Simulation summary

According to DFT-PBEsol, a free-standing 2D crystal of SnO (remark: without LO-TO splitting) has a maximum zone-center phonon frequency (no LO-TO splitting) of 525 cm-1.

At the PET-OMat-S (machine-learned potential) level, KTlO2 (Fd-3m) (remark: without LO-TO splitting) shows a maximum zone-center phonon frequency (no LO-TO splitting) of 682 cm-1.

According to DFT-PBEsol, wurtzite InN (P63mc) (+2% biaxial strain in the (0001) plane) (remark: without LO-TO splitting) has a maximum zone-center phonon frequency (no LO-TO splitting) of 541 cm-1. Experimentally, InN (F-43m) has a highest zone-centre phonon of 457 cm⁻¹ (film, Raman scattering).

At the PET-MAD-S 1.6 (machine-learned potential) level, SnSi5 (P3m1) (remark: without LO-TO splitting) shows a maximum zone-center phonon frequency (no LO-TO splitting) of 494 cm-1.

At the PBE+D3(BJ) level, SnPtS4 (P2/m) (at 1 GPa) (remark: without LO-TO splitting) shows a maximum zone-center phonon frequency (no LO-TO splitting) of 336 cm-1.

At the r²SCAN+D3(BJ) level, ScOBiS2 (P4/nmm) (remark: without LO-TO splitting) shows a maximum zone-center phonon frequency (no LO-TO splitting) of 546 cm-1.

According to PET-OMat-S (machine-learned potential), Cs2MgAsI (Ima2) (remark: without LO-TO splitting) has a maximum zone-center phonon frequency (no LO-TO splitting) of 327 cm-1.

At the DFT (LDA) level, rock-salt LiH (+1% [111] uniaxial strain) (remark: without LO-TO splitting) shows a maximum zone-center phonon frequency (no LO-TO splitting) of 648 cm-1. Experimentally, unstrained LiH (Fm-3m) has a highest zone-centre phonon of 590.4 cm⁻¹ (zone-centre TO phonon).